First-principles data

| Compound | Space group | Functional | Formation energy [eV/atom] | expt. |
|---|---|---|---|---|
| KLi5S3 | C2/m, #12 | GGA-PBE | -1.3 | - |
| Cu3SbSe3 | Pnma | r²SCAN+rVV10 | -0.2 | formation enthalpy -164 kJ/mol (powder, 298 K, EMF) |
| EuH2S2 | R-3m, #166 | r²SCAN+rVV10 | -0.9 | - |
| MgAu4 | I4/m | GGA-PBE | -0.3 | - |
| Sr2Ge2F | C2/m, #12 | r²SCAN | -1.7 | - |
| Co3Cr5O12 | R3, #146 | GGA-PBE | -1.6 | - |
| MgAgSb | P4/nmm | r²SCAN | -0.2 | - |
| SrGaSn | P63/mmc, #194 | r²SCAN | -0.6 | - |
| LiTmS2 | R-3m | HSE | -2.1 | - |
| OsAu2Be3 | P4/mmm, #123 | r²SCAN | -0.1 | - |
| P2O2F4 | P-1 | r²SCAN+D4 | -2.4 | - |
| Fe3NiAs4 | Pmc21 | r²SCAN | -0.1 | - |